First-principles data

1. V2Si4O13 (space group C2, No. 5): r2SCAN+U atomic volume 16 Å³ per atom
2. Sc6Mg6ReAu11Sn12 (space group Pm): r²SCAN atomic volume 22 Å³ per atom
3. AuAlSe2 (space group C2, No. 5): r²SCAN atomic volume 24 Å³ per atom
4. La2InSbN2 (space group R3m, No. 160): HSE atomic volume 24 Å³ per atom
5. CsKGa2O(BO3)2 (space group P-31c, No. 163): r²SCAN atomic volume 16 Å³ per atom
6. A-Nd2O3, non-spin-polarized: r²SCAN atomic volume 15 Å³ per atom; vs measured: Nd2O3 (P321): volume = 15.35 Å³/atom (diffraction)
7. IrTl (space group P4/mmm, No. 123): r2SCAN+rVV10 atomic volume 18 Å³ per atom
8. Lu2VO4(AsO4) (space group I-4m2): r2SCAN+rVV10 atomic volume 13 Å³ per atom
9. Ta3NbO4(AsO4)4 (space group P2_1, No. 4): r²SCAN atomic volume 15 Å³ per atom
10. PrCrN3 (space group C2/c): MS2 atomic volume 15 Å³ per atom
11. Ca27PdC27Se8 (space group P-6m2, No. 187): B3LYP atomic volume 20 Å³ per atom
12. Ba7Ag2Bi (space group Cmc2_1, No. 36): r2SCAN+rVV10 atomic volume 47 Å³ per atom